Computed values

rock salt PbSe, -3% [111] uniaxial strain by HSE06@PBE → calculated E_g^dir 0.701 eV [experimental value: unstrained PbSe (rocksalt, Fm-3m): smallest direct gap 0.29 eV (300 K)]
Al by SCAN → V/N 16 Å³/atom [experimental value: volume 16.60 Å³/atom (diffraction)]